According to PBEsol, a (10-10) film of Sc3RhNi2Sn3 (about 13 Å thick (on the ordered crystal's own axes), with Hf for the outermost Sc) has a work function of 4.23 eV.
According to HSE06, Eu2PBr(11-20) surface (R-3m, #166) (4.2 Å film) (remark: doubtful: it includes the strain energy of another functional's geometry) has a surface energy of 0.62 J/m².
At the r2SCAN level, a substitutional selenium impurity at the sulfur site (Se_S) (site 2 of 4) in NbW3S4Te4 (Pm, #6) (1 in 8) shows a density of states within about 0.4 eV of the Fermi level of 0.352 states/eV per atom.
At the rVV10 level, KOsOBr4 (C2/m) (remark: without LO-TO splitting) shows a highest zone-center phonon frequency of 678 cm⁻¹.
According to PBEsol, Al5PSb4(11-20) surface (R3m, #160) (6.4 Å film) has an electron affinity of 5.03 eV.
According to PBEsol, BaCuCrAs2(100) surface (I-4m2, #119) (6.1 Å film) (remark: doubtful: the cells may differ in a second way, such as a distortion that only some of them made, so their differences needn't come from the stated change) has a spin polarisation near the Fermi level of 62.04 %.
At the MACE-MPA-0 (machine-learned potential) level, a neutral native barium interstitial (Ba_i) in BaSrGa4O8 (P-31m, #162) (42-atom cell, from the pure elements) shows a formation energy of 0.61 eV.
At the PET-MAD-S 1.6 (machine-learned potential) level, a substitutional zirconium impurity at the titanium site (Zr_Ti) (site 1 of 2) in Ti3Rh (Cmcm, #63) (1 in 24) shows a substitution energy of 0.61 eV.
According to mBEEF, a neutral yttrium vacancy defect (v_Y) (site 3 of 4) in Y6ScGaN8 (P2/m, #10) (32-atom cell, from the pure elements) (remark: doubtful: it includes the strain energy of another functional's geometry) has a formation energy of 8.87 eV.
When LaCuS2 (P21/c) is measured, a = 6.619, b = 7.31, c = 6.926 Å (diffraction, on the paper's own axes). At the r2SCAN level, LaCuS2 (P2_1/c, #14) shows a lattice constant a of 6.619 Å, a lattice constant b of 7.310 Å and a lattice constant c of 6.930 Å.
According to r2SCAN, Br substituting for S (site 7 of 8) in MgZn3S4 (P3m1) (1 in 24) has a lattice constant a of 3.866 Å, a lattice constant c of 25.50 Å, a mean distance from the doped site to its 4 nearest neighbours of 2.694 Å and a change in volume per atom of 1.568 %.
In experiments on undoped BaSnO3 (cubic perovskite, Pm-3m), the band gap is 2.97 eV (single crystal, 300 K, STEM-EELS). At the DD-r²SCANH level, a substitutional sulfur impurity at the oxygen site (S_O) in cubic BaSnO3 (8.33% S) shows a calculated widest gap near the Fermi level of 2.682 eV and a calculated gap between filled and empty levels of 2.682 eV.
According to r2SCAN, Zr2Mo2C3 (P-1, #2) has a lattice constant a of 3.205 Å, a lattice constant b of 5.487 Å and a lattice constant c of 5.733 Å.
According to HLE17, SrAgBiSe3(010) surface (P2_1/m, #11) (6.3 Å film) has an ionization potential of 5.94 eV.
According to r2SCAN, Nb5Au (Cmmm) has a volume of 17.8 Å³ per atom.
According to r2SCAN, Be4SbAsN6 (Cm) has a mean distance from Sb to its 4 nearest neighbours of 1.988 Å and a mean distance from As to its 4 nearest neighbours of 1.816 Å.